Calculated properties

Compound, Space group, System, Functional, Result, measured
BaSr2ZnTe4, P2/m, -, HSE06, theoretical lowest direct band-gap energy E_dir 1.210 eV, -
InAsO4, Cmcm, -, M05-2X, theoretical lowest direct band-gap energy E_dir 7.372 eV, -
La2In2Se5S, Cm, -, r2SCAN0, theoretical lowest direct band-gap energy E_dir 1.813 eV, -
YAuSTe, R-3m, -, HSE06+D3(BJ), theoretical lowest direct band-gap energy E_dir 0.560 eV, -
LiCdPO4, I-4, -, WC, theoretical lowest direct band-gap energy E_dir 3.957 eV, -
S, P3_221, [1-100]–[11-20] shear strain: +2.4%, PBEsol0, theoretical lowest direct band-gap energy E_dir 4.174 eV, -
Sr2NF, R-3m, -, DD-r2SCANH, theoretical lowest direct band-gap energy E_dir 3.489 eV, -
Cu2SbNS8, C2, -, HSE06+D3(BJ), theoretical lowest direct band-gap energy E_dir 1.746 eV; hole conductivity effective mass (directional harmonic mean) 1.210 m0; isotropic shear modulus μ (Hill approximation) 9.27 GPa; Hill Young's modulus E_H 24.24 GPa; ν_H 0.307, -
Ga3AlP2Sb2, Cmm2, -, mBJ, theoretical lowest direct band-gap energy E_dir 1.035 eV, -
Rb3AgI4, Cmmm, constrained to the Rb3InI4 lattice, HSE06, theoretical lowest direct band-gap energy E_dir 3.763 eV, -
YAlSi2O7, C2, -, PBE0, theoretical lowest direct band-gap energy E_dir 7.512 eV, -
orthorhombic Ba2In2O5, -, uniaxial strain ε = -1.2% along [100], B3LYP, theoretical lowest direct band-gap energy E_dir 2.588 eV, "Ba2In2O5 (Ima2): optical gap 2.94 eV (at an unstated temperature, by diffuse reflectance spectroscopy, on a polycrystal)"